Crystal	Space group	Functional	Volume [Å^3/atom]	experiment
Nb5Ga3	I4/mcm	r2SCAN meta-GGA	16.8	volume 16.78 Å³/atom (diffraction)
Li₂TlCl₃	Immm, #71	HSE06 hybrid DFT	22.9	-